Computed values

Crystal	Symmetry	System	expt.	Functional	Remark	Average volume per atom [Å³/atom]
LaFe2Si2	I4/mmm	-	-	SevenNet-l3i5 (machine-learned potential)	-	16.3
IrCo2PtSi4	#6	-	-	DFT (PBEsol)	-	13.0
TiNi3Al2	P-3m1	-	-	DFT (PBEsol)	-	12.2
MgGd2Ge2	#127	-0.5% biaxial strain in the (100) plane	unstrained MgGd2Ge2 (P4/mbm): volume 22.77 Å³/atom (diffraction)	DFT (PBEsol)	-	22.1
ordered PbZr0.5Ti0.5O3	#123	-	-	DFT (PBE)	-	13.6
L10 NiFe	P4/mmm	-3% biaxial strain in the (001) plane	unstrained NiFe (P4/mmm): volume 11.49 Å³/atom (diffraction)	DFT (PBEsol)	-	10.4
V2Fe3CoGa2	#160	-	-	DFT (PBEsol)	-	11.3
SrCu2B2O6	#140	-	volume 12.25 Å³/atom (diffraction)	PET-OMat-S+D3(BJ) (machine-learned potential)	not the ground state	12.3
Ta5Ge3	#193	-	-	DFT (PBE)	-	16.9
LaPd2Sb2	#129	-	-	r2SCAN meta-GGA	-	23.0
SnGeSi4N8	Pm	-3% uniaxial strain along [001]	-	SevenNet-0 (machine-learned potential)	-	11.7
zinc-blende ZnO	-	-	ZnO (P63mc): volume 11.90 Å³/atom (298 K, diffraction)	DFT (PBEsol)	-	11.8
Na2PbTiO4	I-4m2	-	-	DFT (PBE)	-	13.6
Zn2GaAl3O8	R-3m	-	-	MACE-MPA-0 (machine-learned potential)	-	10.0
ordered Ge0.5Si2.5N4	#6	+3% uniaxial strain along [010]	-	PET-OMAD-S (machine-learned potential)	-	11.0
Sn4GeSi7	#8	+2% uniaxial strain along [010]	-	r2SCAN meta-GGA	-	25.2